DFT results

[r²SCAN+D3(BJ)-ATM] SbO2IF8 in P21/c, at 6 GPa: average volume per atom = 11.5 A^3/atom [expt.: SbO2IF8 (P21/c) at ambient pressure: volume 14.60 Å³/atom (diffraction)]
[PET-MAD-S 1.6 (machine-learned potential)] Pt5Ga3 in Pbam, -1% uniaxial strain along [001]: average volume per atom = 15.0 A^3/atom [expt.: unstrained Pt5Ga3 (Cmmm): volume 14.74 Å³/atom (diffraction)]
[PBEsol] HfSnPtTe6 in Cm: average volume per atom = 28.4 A^3/atom
[r²SCAN] Nb6C5N in P-31m, -1.5% biaxial strain in the (0001) plane: average volume per atom = 10.9 A^3/atom
[PET-MAD-S 1.6 (machine-learned potential)] NaBaLaBr6 in P3, +0.5% biaxial strain in the (0001) plane: average volume per atom = 30.8 A^3/atom
[PET-OMat-S (machine-learned potential)] cubic perovskite strontium ferrate(IV) in Pm-3m, +2% biaxial strain in the (001) plane: average volume per atom = 12.2 A^3/atom
[MACE-MPA-0 (machine-learned potential)] ordered Ba0.25Sr0.75O in Cmmm: average volume per atom = 18.6 A^3/atom
[r²SCAN] bismuth nickelate (BiNiO3) in R3m: average volume per atom = 11.6 A^3/atom
[CHGNet 0.3.0 (machine-learned potential)] alpha-Sr2VO4 in I4/mmm, -1.5% biaxial strain in the (001) plane: average volume per atom = 13.5 A^3/atom [expt.: unstrained Sr2VO4 (I4/mmm): volume 13.22 Å³/atom (diffraction)]
[revTPSS] ScPt2Cd in Fm-3m: average volume per atom = 17.1 A^3/atom
[vdW-DF-C09] Tl4HClBr2 in P2/m: average volume per atom = 30.6 A^3/atom
[PBEsol] RuCu3Al8 in C222, +2.4% biaxial strain in the (010) plane: average volume per atom = 15.2 A^3/atom